Simulation summary

| compound | space group | system | functional | result | measured |
|---|---|---|---|---|---|
| BeS2O7 | P-421m | - | r²SCAN+rVV10 | ΔH_f -1.63 eV/atom | - |
| Sr2ScO4 | I4/mmm | - | PBE | magnetic moment 0.14 μ_B/atom | - |
| PbCs2Br4 | I4/mmm | - | r²SCAN+rVV10 | Pb s character of the valence band edge 27 % | - |
| Mn3SeS2 | Imm2 | - | r2SCAN | ΔH_f -1.06 eV/atom | - |
| OsLi3O4 | P2/c | - | r2SCAN | magnetic moment 0.00 μ_B/atom | - |
| Cs6OI2 | Fm-3m | - | r²SCAN+rVV10 | mean atomic volume 53.7 Å³/atom | - |
| cubic PbHfO3 | Pm-3m | - | HSE06 | calculated smallest direct gap 3.50 eV; calculated density 10.21 g/cm³; energy relative to the most stable decomposition products 79 meV/atom | PbHfO3 (perovskite, Pbam): band gap = 3.4 eV (optical measurement) |
| AuNb4 | Fmmm | - | r2SCAN | calculated density 10.63 g/cm³; cohesive energy of the solid 5.91 eV/atom; total density of states (TDOS) at E_F 0.89 per eV per atom | - |
| Li3CoH6 | R-3 | no spin | r2SCAN | ΔH_f -0.37 eV/atom | - |
| Sc2MgK2S5 | R3m | start: r²SCAN | GW (G0W0@r²SCAN) | calculated energy gap 2.96 eV | - |
| Mn7O8 | Fm-3m | - | r2SCAN | calculated density 5.11 g/cm³; cohesive energy of the solid 4.95 eV/atom | - |
| CrKCl2 | I4/mcm | - | r²SCAN+U | magnetic energy difference ΔE = E_other − E_FM (lowest-energy other order) -65 meV per magnetic atom | - |
| AgCs3C4 | R-3m | - | r2SCAN | mean atomic volume 31.7 Å³/atom | - |
| MgBeSi2N4 | Pc | - | PBE | K_0 183 GPa | - |
| HgCs2 | Fm-3m | - | PBE | magnetic moment 0.00 μ_B/atom | - |
| CdPb2F6 | P-3m1 | - | PBE | ΔH_f -2.29 eV/atom | - |